Simulation summary

crystal & space group & observed & method & volume [Å³ per atom] \\
\hline
GeSbTe & P-3m1 & - & r2SCAN+rVV10 & 29.1 \\
KNd2CuS4 & Cmcm & volume = 24.27 Å³/atom (diffraction) & r²SCAN & 24.7 \\